Calculated properties

PbFCl-type BiOBr / evGW0@r²SCAN / onset of strong absorption (10 per μm): 5.029 eV / reflectance at 589 nm: 16.78 % / refractive index at 589 nm: 2.388 / extinction coefficient at 589 nm: 0.000 / refractive index at 193 nm: 3.483 / extinction coefficient at 193 nm: 1.689 [experiment: BiOBr (layered BiOBr, P4/nmm): refractive index = 2.2 (nanostructure, at 1550 nm, in the basal plane, spectral ellipsometry)]
Rb<sub>3</sub>IrH<sub>6</sub> in Fm-3m, #225, at 3 GPa / HSE06 / onset of strong absorption (10 per μm): 5.866 eV / reflectance at 589 nm: 9.169 % / refractive index at 589 nm: 1.869 / extinction coefficient at 589 nm: 0.000 / refractive index at 193 nm: 3.038 / extinction coefficient at 193 nm: 0.953
Pb2AlTaO6 in P4/mmm / rMS-RPBEl / onset of strong absorption (10 per μm): 3.444 eV / reflectance at 589 nm: 21.57 % / refractive index at 589 nm: 2.735 / extinction coefficient at 589 nm: 0.003 / refractive index at 193 nm: 2.005 / extinction coefficient at 193 nm: 2.080
CsKCa<sub>2</sub>Sb<sub>2</sub> in P4mm, #99, lattice parameters set to CsKCa<sub>2</sub>Bi<sub>2</sub> values / TPSS / onset of strong absorption (10 per μm): 2.076 eV / reflectance at 589 nm: 31.98 % / refractive index at 589 nm: 3.521 / extinction coefficient at 589 nm: 0.515 / refractive index at 193 nm: 0.928 / extinction coefficient at 193 nm: 1.010
SrCrO4 in Pnma / PBEsol / onset of strong absorption (10 per μm): 2.805 eV / reflectance at 589 nm: 19.28 % / refractive index at 589 nm: 2.566 / extinction coefficient at 589 nm: 0.000 / refractive index at 193 nm: 2.120 / extinction coefficient at 193 nm: 1.613 [experiment: SrCrO4 (P21/c): refractive index = 2.01]
MgPb<sub>5</sub>Se<sub>6</sub> in R32, #155 / r²SCAN0 / onset of strong absorption (10 per μm): 2.942 eV / reflectance at 589 nm: 25.49 % / refractive index at 589 nm: 3.040 / extinction coefficient at 589 nm: 0.000 / refractive index at 193 nm: 1.588 / extinction coefficient at 193 nm: 2.443
AuNbS3 in P21/m / MS0 / onset of strong absorption (10 per μm): 1.431 eV / reflectance at 589 nm: 35.14 % / refractive index at 589 nm: 3.473 / extinction coefficient at 589 nm: 1.187 / refractive index at 193 nm: 1.749 / extinction coefficient at 193 nm: 1.974
GaNbF<sub>8</sub> in Amm2, #38, lattice parameters set to InNbF<sub>8</sub> values / HSE06+D3 / onset of strong absorption (10 per μm): 7.060 eV / reflectance at 589 nm: 4.487 % / refractive index at 589 nm: 1.538 / extinction coefficient at 589 nm: 0.000 / refractive index at 193 nm: 1.748 / extinction coefficient at 193 nm: 0.093